DFT results

r2SCAN+rVV10 run on W2Mo2Se7Te (space group Cm), +1.5% biaxial strain in the (100) plane, other dimensions held finished: computed min. direct gap = 1.142 eV
DFT (PBEsol) run on VNbO4 (space group Cmmm), spins alternating (001) planes finished: net magnetic moment μ = 0.00 μB/atom
DFT (PBE) run on Fe3Co (space group R-3m), +1% uniaxial strain along [11-20] finished: volume = 10.8 Å3/atom
r2SCAN meta-GGA run on CaZn3O4 (space group Amm2), +1% biaxial strain in the (010) plane finished: volume = 13.8 Å3/atom
PBE+D3(BJ) run on CdSn5O6 (space group Pmm2), -1.5% biaxial strain in the (001) plane (remark: doubtful) finished: DOS within ~0.4 eV of EF = 0.130 states/eV per atom
DFT (PBE) run on Y2In3N5 (space group R-3m), on the lattice of Y2Sc3N5 finished: electron effective mass m* = 0.18 mₑ
PW91 run on CdSe (space group Fm-3m), +3.6% uniaxial strain along [111] (remark: doubtful) finished: DOS within ~0.2 eV of EF = 0.192 states/eV per atom
r2SCAN meta-GGA run on Pb2ZrHfO6 (space group Fm-3m), on the lattice of Pb2ZrTiO6 finished: computed min. direct gap = 2.919 eV
DFT (PBE) run on cubic STO (space group Pm-3m), +1% uniaxial strain along [001] finished: computed bandgap = 1.81 eV [experimental value: unstrained SrTiO3 (cubic perovskite, Pm-3m): band gap = 3.25 eV]
DFT (PBE) run on Pb2SSe (space group R-3m) finished: lowest zone-center optical phonon frequency (negative if imaginary) = 33.27 1/cm
PBE+D3(BJ) run on GaBO2S (space group Ima2) (remark: doubtful: it includes the strain energy of another functional's geometry) finished: formation energy from the elements = -1.52 eV/atom
PBE+D3 run on Cs2FCl (space group R-3m) (remark: doubtful) finished: directionally averaged hole effective mass (harmonic mean) = 2.834 mₑ
PET-MAD-S 1.6 (machine-learned potential) run on Si3Ge2Sn (space group P3m1) finished: formation energy from the elements = 0.08 eV/atom
SevenNet-l3i5 (machine-learned potential) run on Hf3NbN4 (space group Pm-3m), on the lattice of Ti3NbN4 finished: polycrystalline P-wave velocity = 6.865 km/s, transverse elastic wave velocity in the polycrystal = 3.110 km/s, elastic Debye temperature θD = 484.4 K
HSE06@PBE run on sulfur (S) (space group P3_221) finished: computed bandgap = 3.55 eV [experimental value: S (native sulfur, Fddd): band gap = 2.6 eV (approximate)]
r2SCAN meta-GGA run on Al3PAsSb (space group Cm) finished: computed min. direct gap = 1.162 eV
CHGNet 0.3.0 (machine-learned potential) run on β′-AgZn (space group Pm-3m) finished: volume = 16.1 Å3/atom [experimental value: volume = 15.72 Å³/atom (diffraction)]
DFT (PBEsol) run on NbTi3O8 (space group Cm) finished: mean distance between the Ti site and its first-shell neighbors = 1.966 Å
DFT (PBE) run on Sc2YN3 (space group C2/m) finished: formation energy from the elements = -1.80 eV/atom
PBE0 run on TlGaTi2S6 (space group Pmm2), -1.5% uniaxial strain along [100] finished: computed min. direct gap = 2.358 eV
rigid-ion Morse (force field) run on Ba2ZrSnO6 (space group P4/mmm), +0.5% biaxial strain in the (001) plane finished: strain-induced change in total energy = 0.806 meV per atom, half-trace of the in-plane stress tensor (compression negative) = 1.760 GPa
HSE06@PBE run on cubic BaF2 (space group Fm-3m) finished: computed bandgap = 8.89 eV [experimental value: band gap = 10.6 eV (probably a direct gap, at 298 K, by two-photon absorption)]
DFT (PBE) run on FeGeSi (space group Ima2), spins ferromagnetic finished: computed bandgap = 0.00 eV
r2SCAN meta-GGA run on HfO2 (space group P42/nmc) (remark: doubtful) finished: formation energy from the elements = -3.75 eV/atom [experimental value: HfO2 (phase not stated): formation enthalpy = -1113 kJ/mol (298 K)]